First-principles data

Q: What does DFT-r2SCAN give for Pb6Zn2S3Se5 (#6) (in the unit cell of Pb6Cd2S3Se5) (remark: doubtful)?
A: The mean electron mass is 0.22 electron masses.

Q: What does PBE+D2 give for GeSiC2 (#187) (pressure: 8 GPa)?
A: The volume is 12.7 Å³ per atom.

Q: What does DFT-PBEsol give for MoSnSi (#153)?
A: The bulk modulus is 170 GPa.

Task: estimate the PBE+D4 result for K4P3Br3 (#8).
Answer: volume 38.7 Å³ per atom

Q: What does DFT-HSE06 give for Ti3SiO8 (#65)?
A: The calculated smallest direct gap is 3.109 eV.

Q: What does DFT-PBE give for Rb3NbO8 (#121) (-1% (100) biaxial strain)?
A: The volume is 17.5 Å³ per atom.

Task: estimate the SCAN result for Au3Ag3Sn2 (Pm) (remark: doubtful: it includes the strain energy of another functional's geometry).
Answer: energy of formation 0.10 eV per atom

Q: What does DFT-PBE give for HfNb (#166)?
A: The density of states within about 0.2 eV of the Fermi level is 1.464 states/eV per atom and the mean Fermi velocity is 4.769 10⁵ m/s.

Task: estimate the DFT-PBEsol result for Y2GaVO7 (Cm) (remark: doubtful).
Answer: hole mass (harmonic mean over directions) 3.903 m_e

Q: What does PET-OMAD-S (machine-learned potential) give for Sn2Ge3Se3Te2 (#160)?
A: The energy of formation is -0.26 eV per atom.

Q: What does SevenNet-0 (machine-learned potential) give for 2H-ZnS (+2% (0001) biaxial strain)?
A: The volume is 20.8 Å³ per atom.
Experiment gives unstrained ZnS (P63mc) a volume of 19.81 Å³/atom (diffraction).

Task: estimate the GFN1-xTB (tight binding) result for Al4P3Bi (#38).
Answer: lowest optical phonon at the zone centre (negative if imaginary) -52.95 cm⁻¹